Calculated properties

| formula | space group | observed | theory | remark | V/N [Å³/atom] |
|---|---|---|---|---|---|
| MgY3N | R-3c | - | r2SCAN+D3(BJ) | - | 22.8 |
| CaBiO2I | Cmcm | - | r2SCAN+rVV10 | - | 21.2 |
| Y5ZrSb6 | C2/m | - | r²SCAN | - | 28.9 |
| ordered Cd0.6Zn0.4Te | Cm | - | HISS | - | 32.1 |
| MnFeB8 | P2/m | - | PBEsol | - | 7.1 |
| CuIn2 | Fm-3m | - | r²SCAN | - | 20.8 |
| CaTl2I4 | C2/m | - | SevenNet-l3i5 (machine-learned potential) | - | 43.3 |
| K2SrCd2O4 | C2/m | - | r²SCAN | - | 18.7 |
| Sr3Li2AuSn3 | R32 | - | r²SCAN | - | 27.7 |
| Be3CuS4 | P-43m | - | r²SCAN | - | 15.2 |
| L10 NiMn | P4/mmm | volume 11.89 Å³/atom (diffraction) | PBEsol | - | 11.8 |
| SrFe2ZrO6 | Pmn21 | - | rigid-ion Morse (force field) | not the ground state | 11.2 |
| V3W | Immm | - | SevenNet-l3i5 (machine-learned potential) | - | 14.1 |
| ScBiSb2Se6 | Cm | - | HSE06+D3 | - | 27.3 |
| Hf2Ti3Ge4 | P2_1/c | - | PBEsol | - | 16.4 |
| Cu4ICl3 | P-43m | - | SevenNet-0 (machine-learned potential) | - | 21.7 |
| Li2HOCl | P4mm | - | SevenNet-l3i5+D3(BJ) (machine-learned potential) | - | 10.9 |
| Cs3Rb2CuBiSb | R3m | - | PET-OMat-S (machine-learned potential) | - | 44.8 |
| TaPt | Pmma | - | EAM (force field) | - | 16.7 |
| Ta2Si | Pnma | - | PBEsol | - | 16.0 |
| Sc3IrGa2Al3 | P-62m | - | PBEsol | - | 17.3 |
| ordered Hf0.5Ti0.5Ni4 | P4/m | - | PBEsol | - | 11.7 |
| Hf3RhCo2 | P4/mmm | - | SevenNet-l3i5 (machine-learned potential) | - | 16.4 |
| Sr2RhAuC | P4/mmm | - | PET-OMat-S (machine-learned potential) | - | 23.5 |
| Y4Au2MgGa | C2/m | - | PBEsol | - | 23.3 |
| SrTa2O6 | C2/m | SrTa2O6 (Pnma): volume 13.12 Å³/atom (diffraction) | HSE06 | - | 14.7 |
| Ta3Cr | Fm-3m | - | PBEsol | - | 16.0 |
| HfMn5O6 | P-6 | - | PET-OMat-S (machine-learned potential) | not the ground state | 12.5 |
| Au3Sn3Bi2Sb | P1 | - | PBEsol | - | 25.8 |
| NbWB | Cmcm | - | SevenNet-l3i5 (machine-learned potential) | - | 13.0 |
| AgAuIn2O4 | P2/m | - | r²SCAN | - | 14.8 |
| MoPd5 | Cmmm | - | r²SCAN | - | 14.9 |